Computed values

With OFR2, we obtain for a neutral germanium-on-tin antisite (Ge_Sn) in SnGe7 (space group C2/m, no. 12) (32-atom cell) a density of states within about 0.4 eV of the Fermi level of 0.045 states/eV per atom.
With MS-B86bl, we obtain for Y3Cu4Si2Ge2 (space group Cm, no. 8) (remark: doubtful: it includes the strain energy of another functional's geometry) a formation energy of -0.66 eV per atom.
With optPBE-vdW, we obtain for a (001) film of Pd2Au5Ag2 (about 8 Å thick (on the ordered crystal's own axes), with Cu for the outermost Au) a work function of 4.61 eV.
With rVV10, we obtain for Bi substituting for S (site 1 of 2) in Pb5S2SeTe2 (space group C2) (1 in 6) a calculated widest gap near the Fermi level of 0.222 eV and a calculated gap between filled and empty levels of 0.000 eV.
Calculations on a cobalt substitutional on iridium (Co_Ir) in IrSn (space group P-3m1, no. 164) (1 in 18) with SevenNet-l3i5 (machine-learned potential) yield a substitution energy of 0.43 eV.
Calculations on scandium sesquitelluride (space group R-3c, no. 167) with HSE06 hybrid DFT yield a formation energy of -1.43 eV per atom.
Calculations on AgZnTe2(110) (space group I-42d, no. 122) (4.4 Å film) with vdW-DF2 (remark: doubtful: it includes the strain energy of another functional's geometry) yield a surface energy of 0.24 J/m².
With WC, we obtain for MgCdZn4S2Se4 (space group P1, no. 1) a volume of 23.3 Å³ per atom.
With vdW-DF2, we obtain for SrAl2H2 (space group P-3m1, no. 164) a density of states within about 0.2 eV of the Fermi level of 0.043 states/eV per atom.
Calculations on a lead substitutional on bismuth (Pb_Bi) (site 2 of 2) in a sheet of SnGeBi4Te8 (1 in 8) with HSE06 hybrid DFT yield a work function of 5.36 eV.
Calculations on LiH2OCl (space group Pmma, no. 51) with HSE06 hybrid DFT yield a calculated widest gap near the Fermi level of 6.861 eV and a calculated gap between filled and empty levels of 6.861 eV.
With DFT (PBEsol), we obtain for a neutral silver vacancy defect (Vac_Ag) (16-fold site) in Pd7Ag6 (space group R-3m, no. 166) (52-atom cell) a density of states within about 0.4 eV of the Fermi level of 0.605 states/eV per atom.
Calculations on Hf5ZrN6 (space group R32, no. 155) with HSE12s yield a density of states within about 0.4 eV of the Fermi level of 0.208 states/eV per atom.
With rev-vdW-DF2, we obtain for Zr4O4TeS3 (space group Cm) a formation energy of -2.46 eV per atom.
Calculations on a neutral hafnium vacancy defect (Vac_Hf) (site 2 of 4) in Hf7C3 (space group R-3m, no. 166) (30-atom cell, Hf-rich) with optB88-vdW (remark: doubtful: it includes the strain energy of another functional's geometry) yield a formation energy of 7.42 eV.
With DFT (PBEsol), we obtain for Sc3PTe (space group P21/m) an elastic Debye temperature of 369.6 K.
Calculations on the (010) surface of Cu2SiSeTe2 (space group Cmc21) (3.5 Å film) with WC yield an electron affinity of 3.58 eV.
With vdW-DF2, we obtain for W4TeS7 (space group Pm, no. 6) a density of states within about 0.4 eV of the Fermi level of 0.259 states/eV per atom.
With vdW-DF-cx, we obtain for ScTiNi(001) (space group Pnma, no. 62) (14.7 Å film) (remark: doubtful: it includes the strain energy of another functional's geometry) a surface energy of 2.06 J/m².
Calculations on a tungsten substitutional on niobium (W_Nb) in bismuth orthoniobate (space group C2/c, no. 15) (1 in 4) with DFT-LDA (remark: doubtful: it includes the strain energy of another functional's geometry) yield a substitution energy of 2.96 eV.
Calculations on magnesium metagermanate ilmenite with DFT (PBEsol) yield a calculated widest gap near the Fermi level of 3.917 eV and a calculated gap between filled and empty levels of 3.917 eV. Measurements on MgGeO3 (Pbca) find an optical gap of 5.68 eV (polycrystal, 295 K, diffuse reflectance).
Calculations on BaNiO2(100) (space group Cmcm, no. 63) (14.1 Å film) with PBEsol+U (remark: doubtful: it includes the strain energy of another functional's geometry) yield a surface energy of 1.43 J/m².
With HSE06 hybrid DFT, we obtain for cuprite dicopper oxide a calculated widest gap near the Fermi level of 2.082 eV and a calculated gap between filled and empty levels of 2.082 eV. Experiment gives Cu2O (Pn-3m) a band gap of 2.1 eV (direct).
With r2SCAN meta-GGA, we obtain for the (010) surface of Ca5MnP4 (space group Cm) (4.0 Å film) (remark: not the ground state) an electron affinity of 2.17 eV.
With AM05, we obtain for W5Cr3N8 (space group P3m1) a density of states within about 0.4 eV of the Fermi level of 0.551 states/eV per atom, a spin polarisation near the Fermi level of 20.75 % and a largest spin moment on one atom of 1.822 μB.
Calculations on a neutral molybdenum vacancy defect (Vac_Mo) (site 3 of 7) in W3Mo13 (space group Amm2, no. 38) (32-atom cell) with r²SCAN+SOC (remark: doubtful) yield a density of states within about 0.4 eV of the Fermi level of 0.546 states/eV per atom.
Calculations on ZnCu4NiSe8 (space group R3m, no. 160) with DFT (PBEsol) yield a formation energy of -0.11 eV per atom.
Calculations on ZrNbSn2Se8 (space group Pm, no. 6) with BEEF-vdW yield a density of states within about 0.4 eV of the Fermi level of 0.292 states/eV per atom.
With HSE06 hybrid DFT, we obtain for HgMg2Se2Te (space group P3m1, no. 156) a calculated band gap of 1.17 eV.
Calculations on NaMg2AlSe4 (space group I-42m, no. 121) with DFT (PBEsol) yield a formation energy of -1.09 eV per atom.
With DFT (PBEsol), we obtain for a (101)-oriented film of Zr2Ge (about 10 Å thick, with Fe for the outermost Ge) a density of states within about 0.2 eV of the Fermi level of 0.948 states/eV per atom.
Calculations on a (110) film of ScAu (about 14 Å thick, with Li for the outermost Sc) with r2SCAN meta-GGA yield a work function of 3.53 eV.